DFT results

Cu₅Mg in No. 155, (101̄0) surface plane, 5.2 Å film | r²SCAN+rVV10 | density of states within about 0.2 eV of the Fermi energy: 0.401 states/eV per atom
Pb4SeTe2S in Cmmm | SevenNet-0 (machine-learned potential) | G_VRH: 19.25 GPa | Hill Young's modulus E_H: 49.17 GPa | highest zone-center phonon frequency of the computed cell: 180.6 1/cm | ν_VRH: 0.277 | aggregate compressional wave velocity V_P: 2.858 km s⁻¹ | transverse sound velocity v_t of the polycrystalline aggregate: 1.586 km s⁻¹
In₃Al₃P₂As₃Sb in No. 25 | r2SCAN | density: 4.511 g/cm3 | average nearest-neighbour interatomic distance: 2.492 Å | unit-cell edge length a: 4.162 Å | lattice parameter b: 12.53 Å | c-axis length: 5.888 Å | avg. distance from In to its 4 NNs: 2.627 Å
Pt₂Pd₃Mn in No. 5 | r2SCAN (remark: not the ground state) | net magnetization: 0.91 Bohr magnetons per atom
W₂B (ditungsten boride) in No. 140 | AM05 | calculated energy gap: 0.00 eV; vs observed: band gap = 0 eV (a metal, no gap)
Zn₂LaSrSi₂ in No. 164, (112̄0) surface plane, 8.4 Å film | PBEsol | workfunction: 3.38 eV
AgPdCa₄ in No. 124, Zn_Pd center, 1 in 4 | HSE06 | density of states within about 0.4 eV of the Fermi energy: 0.583 states/eV per atom
SnGa₂Te in No. 122, (110) surface plane, 6.5 Å film | r2SCAN | surface energy: 0.52 J m-2